Q: What does DFT-LDA give for TaNbP2 in Imm2, orthorhombic ([010] axis strained uniaxially by +3%)?
A: The volume is 15 Å³ per atom.

Task: estimate the PET-OMat-S (machine-learned potential) result for AgInSTe in I212121, orthorhombic.
Answer: volume 30 Å³ per atom

Task: estimate the DFT (PBE) result for Ca2Co7P4 in Pmn21.
Answer: volume 13 Å³ per atom

Task: estimate the rigid-ion Morse (force field) result for MgZn7O8 in P3m1, trigonal (-3% biaxial strain parallel to (0001)).
Answer: volume 11 Å³ per atom

Task: estimate the PET-MAD-S 1.6 (machine-learned potential) result for YAl2N3 in Cm.
Answer: volume 12 Å³ per atom

Task: estimate the DFT (PBEsol) result for PbIn2O4 in Ama2.
Answer: volume 18 Å³ per atom

Q: What does MACE-MPA-0 (machine-learned potential) give for GeZr2TiO8 in C222?
A: The volume is 13 Å³ per atom.

Task: estimate the PBE+D3(BJ) result for TiPtS4 in P2/m, monoclinic (P = 3 GPa).
Answer: volume 17 Å³ per atom

Q: What does SevenNet-l3i5 (machine-learned potential) give for IrCo3 in Cmmm, orthorhombic?
A: The volume is 12 Å³ per atom.

Task: estimate the DFT (PBE) result for TaNb2VO10 in Pm, monoclinic (P = 3 GPa).
Answer: volume 13 Å³ per atom

Q: What does optB88-vdW give for MgZnO2 in P3m1, trigonal (P3m1-type order, 17% pairs of dissimilar atoms)?
A: The volume is 12 Å³ per atom.

Task: estimate the DFT (PBEsol) result for GeSnSbCl in Amm2, orthorhombic.
Answer: volume 25 Å³ per atom

Task: estimate the PET-OMAD-S (machine-learned potential) result for Hf2ZrTiN4 in Cm, monoclinic (-3% biaxial strain parallel to (010)).
Answer: volume 11 Å³ per atom

Q: What does PET-MAD-S 1.6 (machine-learned potential) give for Ge3C in R3m, rhombohedral?
A: The volume is 17 Å³ per atom.

Q: What does SevenNet-0 (machine-learned potential) give for Sr2HfSnO6 in I4/m, tetragonal?
A: The volume is 14 Å³ per atom.

Task: estimate the DFT (PBEsol) result for Fe5CoPtMn in P4/mmm, tetragonal (remark: doubtful).
Answer: volume 11 Å³ per atom

Q: What does r2SCAN+rVV10 give for VPb3 in Pm-3n, cubic?
A: The volume is 26 Å³ per atom.

Task: estimate the DFT (r2SCAN) result for Mg4GeSiO8 in P3m1, trigonal.
Answer: volume 11 Å³ per atom

Task: estimate the GFN1-xTB (tight binding) result for Mo4S5Se3 in Cm, monoclinic (remark: doubtful: it relaxed to a cell whose proportions differ from the given one's by over 8%).
Answer: volume 19 Å³ per atom

Q: What does PET-MAD-S 1.6 (machine-learned potential) give for CaTiMoO6 in P312, trigonal ([0001] axis strained uniaxially by +2%)?
A: The volume is 13 Å³ per atom.

Task: estimate the PBE+U result for MnCu2Hf2F14 in P1, triclinic.
Answer: volume 14 Å³ per atom

Task: estimate the PET-OMAD-S (machine-learned potential) result for Mg7Li in P-6m2.
Answer: volume 22 Å³ per atom

Task: estimate the PBE+D3(BJ) result for FeTaP2I2 in P-6m2 (+1.6% biaxial strain in the (0001) plane).
Answer: volume 21 Å³ per atom

Q: What does PBE+U give for Lu2Cr2O7 in I41/amd, tetragonal?
A: The volume is 11 Å³ per atom.

Task: estimate the PET-OMAD-S (machine-learned potential) result for famatinite-type Cu3AsSe4 (-0.75% biaxial strain parallel to (100)).
Answer: volume 21 Å³ per atom

Task: estimate the DFT (PBE) result for VWN2 in R-3m, rhombohedral (remark: doubtful).
Answer: volume 10 Å³ per atom

In the lab, ZrAl3 (I4/mmm) shows a volume of 17.26 Å³/atom (diffraction).
Q: What does DFT-LDA give for D023 zirconium trialuminide in I4/mmm, tetragonal?
A: The volume is 17 Å³ per atom.

Q: What does rigid-ion Morse (force field) give for ScAl3O6 in Cm?
A: The volume is 10 Å³ per atom.

Q: What does rev-vdW-DF2 give for ReSSe in P63mc?
A: The volume is 19 Å³ per atom.

Measurements on unstrained Ca2Ge (P63mc) find a volume of 31.39 Å³/atom (diffraction).
Q: What does DFT (PBE) give for cubic dicalcium germanide (+4.5% biaxial strain parallel to (001))?
A: The volume is 34 Å³ per atom.

Task: estimate the PET-OMat-S (machine-learned potential) result for MoV4P5 in R-3m, rhombohedral (P = 8 GPa).
Answer: volume 13 Å³ per atom

In experiments on Au2Pb (Fd-3m), the volume is 20.75 Å³/atom (diffraction).
Q: What does PET-OMAD-S (machine-learned potential) give for C15 Au2Pb?
A: The volume is 21 Å³ per atom.